1. CrZr4NbN6 in P-3m1: optB86b-vdW net magnetic moment μ 0.2 Bohr magnetons per atom
2. MnO in R-3m: PBE0 calculated electronic band gap 3.6 eV [experiment: MnO (Fm-3m): band gap 3.7 eV]
3. TiMo2NiSi4 in Pm: SevenNet-0 (machine-learned potential) (remark: doubtful: it relaxed to a cell whose proportions differ from the given one's by over 8%; without LO-TO splitting) top zone-centre optical mode 414 cm⁻¹
4. 2H-copper indium oxide in P6_3/mmc, -3.6% equibiaxial strain in (0001), other strain components zero: PBE0 calculated electronic band gap 2.7 eV
5. galena (PbS) in Fm-3m, +1.5% uniaxial strain along [001], other dimensions held: DFT (PBEsol) (remark: without LO-TO splitting) top zone-centre optical mode 74 cm⁻¹ [experiment: unstrained PbS (Fm-3m): highest zone-centre phonon 65.04 cm⁻¹ (300 K, zone-centre TO phonon)]
6. In3GaAlSb5 in Cm, +1.5% biaxial strain in the (100) plane: PET-OMat-S+D3(BJ) (machine-learned potential) strain energy 3.911 meV per atom, half-trace of the in-plane stress tensor (compression negative) 1.237 GPa
7. VMoS3Se in P3m1, fixed NbMoS3Se cell: rev-vdW-DF2 net magnetic moment μ 0.1 Bohr magnetons per atom
8. MgZnSnO4 in Imma: rigid-ion Morse (force field) lowest Γ-point phonon frequency excluding acoustic modes (imaginary reported as negative) 105.2 cm⁻¹
9. CsCl-type LiAu in Pm-3m: DFT (PBEsol) (remark: doubtful) ρ_calc 11.83 g/cc, ⟨dNN⟩ 2.649 angstrom, average distance from the Li site to its 8 nearest neighbors 2.649 angstrom
10. InScAlN3 in P3m1: PET-MAD-S 1.6 (machine-learned potential) bulk modulus 156 GPa
11. CuBiSCl2 in Cmcm, +1% uniaxial strain parallel to [100]: DFT-LDA atomic volume 20 A^3/atom [experiment: unstrained CuBiSCl2 (Cmcm): volume 21.81 Å³/atom (diffraction)]
12. HfWN2 in P-6m2, under an applied pressure of 8 GPa: DFT (PBEsol) density of states N(E) averaged over approximately EF ± 0.2 eV 0.323 states/eV per atom, mean Fermi speed 2.905 10⁵ m/s
13. Au2CuSn3 in C2/m, (001) biaxial strain, ε = +1%: PET-MAD-S 1.6 (machine-learned potential) strain energy 1.349 meV per atom, half-trace of the in-plane stress tensor (compression negative) 0.999 GPa
14. MgHf2O5 in Cmcm: MACE-MPA-0 (machine-learned potential) bulk modulus 133 GPa
15. LiLaP2O7 in I-4m2: revTPSS (remark: doubtful) density of states N(E) averaged over approximately EF ± 0.4 eV 0.040 states/eV per atom
16. PtCu4Al2 in R3m: TPSS (remark: doubtful: it includes the strain energy of another functional's geometry) formation energy per atom -0.1 eV per atom
17. tetragonal BaO2 in I4/mmm, -1% biaxial strain in the (110) plane: DFT (PBE) lowest Γ-point phonon frequency excluding acoustic modes (imaginary reported as negative) 116.6 cm⁻¹, mean high-frequency relative permittivity 3.549, static refractive index n(0) averaged over directions 1.884 [experiment: unstrained BaO2 (I4/mmm): refractive index 1.775 (at 589 nm, middle principal value)]
18. NaCl-type gallium nitride: revPBE (remark: doubtful: it includes the strain energy of another functional's geometry) E − EWZ 496.6 meV per atom
19. Heusler ZnCo2Ge: RPBE net magnetic moment μ 0.1 Bohr magnetons per atom
20. MgSn3O4 in P4mm: SCAN hole effective mass mh* harmonically averaged over directions 0.921 m0
21. YScInN3 in Cmmm: PET-OMat-S+D3(BJ) (machine-learned potential) Voigt–Reuss–Hill shear modulus 111.4 GPa, modulus of elasticity (Hill average) 273.7 GPa, maximum phonon frequency at Γ (simulation cell) 581.6 cm⁻¹, total energy with respect to the I4mm-ordered phase 7.149 meV per atom, Voigt-Reuss-Hill Poisson ratio ν_VRH 0.229, vL (polycrystal) 7.117 km s⁻¹
22. RbAg4In6 in P-6m2, under an applied pressure of 8 GPa: r2SCAN meta-GGA calculated electronic band gap 0.0 eV
23. rock-salt ZnO in Fm-3m: RPBE electron effective mass m* 0.20 m0 [experiment: ZnO (P63mc): electron mass 0.3 m_e]
24. ordered PdSi0.25Ge0.75 in P2_1/m: DFT (PBE) density of states N(E) averaged over approximately EF ± 0.4 eV 0.284 states/eV per atom
25. SnCdSe2, sheet, +1.5% uniaxial strain along a shortest lattice vector: r2SCAN meta-GGA in-plane transverse strain -0.150 %
26. ordered Sc0.5In0.5N in Pmn2_1: r2SCAN meta-GGA static relative permittivity 12
27. SnSi2O6 in C2: AM05 electron effective mass m* 0.71 m0
28. ordered Sn0.75Si0.25 in P3m1: RPBE atomic volume 33 A^3/atom
29. ordered PbS0.25Se0.25Te0.5 in R3m: DFT (PBEsol) ρ_calc 7.609 g/cc, ⟨dNN⟩ 2.891 angstrom, a-axis length 5.284 angstrom, unit cell dimension c 32.35 angstrom, average distance from the Pb site to its 4 nearest neighbors 3.016 angstrom
30. B4N3P in Cm, (001) biaxial strain, ε = +1.5%: DFT (PBEsol) hole effective mass mh* harmonically averaged over directions 0.359 m0, strain energy 6.522 meV per atom, half-trace of the in-plane stress tensor (compression negative) 9.490 GPa
31. GaAl2P3 in P3m1, -1% biaxial strain in the (11-20) plane: DFT (PBEsol) electron effective mass m* 0.34 m0
32. Au3Ag4In5 in Cm, -2.25% equibiaxial strain in (010), other strain components zero: DFT (PBEsol) (remark: doubtful) strain energy 13.03 meV per atom